MACE-MPA-0 (machine-learned potential) run on Ti3Zr2HfN6 (Cm), +1.5% biaxial strain in the (001) plane finished: volume = 11 Å³ per atom
PET-OMat-S (machine-learned potential) run on CdAg2Ni2Ge (P-6m2) finished: formation energy = 0.1 eV per atom
PBE run on CaF2-type nickel disilicide finished: formation energy = -0.3 eV per atom; vs lab value: formation enthalpy -85.8 kJ/mol
PBE+D3(BJ) run on ReVS2Te2 (P-6m2) finished: volume = 20 Å³ per atom
PET-OMat-S (machine-learned potential) run on NiAgAsCl (R3m) finished: volume = 19 Å³ per atom
PBE run on perovskite MgCNi3 finished: formation energy = -0.2 eV per atom
r2SCAN run on ZrHfSi3 (Cc), -3.6% biaxial strain in the (001) plane, other dimensions held finished: density of states within about 0.2 eV of the Fermi level = 0.440 states/eV per atom, mean in-plane stress, positive in tension = -13.36 GPa
rev-vdW-DF2 run on CuGe2SnO5 (P3m1) finished: density of states within about 0.2 eV of the Fermi level = 0.246 states/eV per atom, spin polarisation near the Fermi level = -32.31 %, largest spin moment on one atom = 0.133 μB
SevenNet-0+D3(BJ) (machine-learned potential) run on Li6Hf2O7 (C2/c), +1.2% uniaxial strain along [100] finished: energy relative to the unstrained cell = 0.838 meV/atom, uniaxial stress, positive in tension = 2.188 GPa
LAK run on Hf2Pb3O7 (I4/mmm) finished: electron effective mass = 0.44 electron masses
HSE06@PBE run on Ge5Si3 (P3m1), +1.5% biaxial strain in the (0001) plane finished: calculated smallest direct gap = 0.676 eV
AM05 run on thallium bismuth sulfide (P6_3/mmc) finished: calculated band gap = 0.4 eV; vs lab value: TlBiS2 (R-3m): band gap 0.4 eV
PBE run on PdPtGe2 (P2_1) (remark: doubtful: it includes the strain energy of another functional's geometry) finished: formation energy = -0.3 eV per atom
rev-vdW-DF2 run on Ga2PBr (P-6m2) finished: density = 3.478 g/cm³, mean distance to the nearest neighbour = 2.537 Å, lattice constant a = 3.873 Å, lattice constant c = 18.40 Å, mean distance from the Ga site to its 3 nearest neighbours = 2.537 Å
PET-OMAD-S (machine-learned potential) run on NbScSr2O6 (P4/mmm) finished: volume = 13 Å³ per atom
PBE run on zinc-blende GaAs (F-43m), -2.4% biaxial strain in the (001) plane finished: density = 5.208 g/cm³, mean distance to the nearest neighbour = 2.466 Å, shortest distance from Ga to its first shell of neighbours = 2.466 Å, longest distance from Ga to its first shell of neighbours = 2.466 Å, strain normal to the (001) plane = 1.993 %; vs lab value: unstrained GaAs (cubic, F-43m): density 5.31 g/cm³ (298 K)
WC run on RhRu4 (I4/mmm) finished: calculated band gap = 0.0 eV
PET-OMAD-S (machine-learned potential) run on WGeSi (Pm), +1% biaxial strain in the (001) plane finished: energy relative to the unstrained cell = 3.948 meV/atom, mean in-plane stress, positive in tension = 4.440 GPa
PBE run on SnZnNa (P6_3/mmc) finished: formation energy = -0.1 eV per atom
r2SCAN run on In3P2As (Imm2) finished: formation energy = -0.4 eV per atom
PBE+rVV10L run on cobalt(II) selenide (P6_3/mmc), +1.5% uniaxial strain along [0001], other dimensions held (remark: doubtful) finished: mean Fermi velocity = 3.094 10⁵ m/s
CHGNet 0.3.0+D3(BJ) (machine-learned potential) run on W2S3Se, sheet, -0.5% uniaxial strain in its plane, at right angles to a shortest lattice vector finished: energy relative to the unstrained cell = 0.165 meV/atom, uniaxial stress, positive in tension = -0.344 N/m
LDA run on HfPbLi2Se4 (Pmm2) finished: calculated band gap = 0.4 eV
r²SCAN+D3(BJ) run on TiHf2Se4Te2 (P3m1), +1.6% biaxial strain in the (0001) plane finished: lattice constant a = 3.812 Å, lattice constant c = 18.96 Å, density = 6.794 g/cm³, mean distance to the nearest neighbour = 2.684 Å, shortest distance from Ti to its first shell of neighbours = 2.564 Å, longest distance from Ti to its first shell of neighbours = 2.818 Å
optB86b-vdW run on LaVO3 (Pm-3m) finished: density of states within about 0.2 eV of the Fermi level = 0.557 states/eV per atom, spin polarisation near the Fermi level = 24.58 %, largest spin moment on one atom = 0.493 μB; vs lab value: LaVO3 (phase not stated): ordered moment 1.31 μB (for V, 4.2 K)
r2SCAN run on Ge2Sb2STe4 (Cm) finished: formation energy = 0.0 eV per atom
SevenNet-0 (machine-learned potential) run on RuNiGeSi (Pm) finished: lowest optical phonon at the zone centre (negative if imaginary) = 84.94 cm⁻¹
PBE run on potassium iodide (P6_3/mmc), at 3 GPa finished: volume = 39 Å³ per atom; vs lab value: KI (Fm-3m) at ambient pressure: volume 44.09 Å³/atom (diffraction)
AM05 run on WO3 (P4/nmm) finished: bulk modulus = 170 GPa; vs lab value: WO3 (P21/c): bulk modulus 27 GPa
LDA run on platinum disulfide, sheet finished: mean in-plane Young's modulus of the sheet = 82.86 N/m
rev-vdW-DF2 run on HgTe (P3221), at 1 GPa (remark: without LO-TO splitting) finished: highest zone-center phonon = 159 cm⁻¹; vs lab value: HgTe (zinc blende, F-43m): highest zone-centre phonon 116 cm⁻¹ (film, 1.5 K, resonant Raman scattering)
PBEsol run on BiGaFe6 (P-6m2), spins alternating (0001) planes finished: volume = 13 Å³ per atom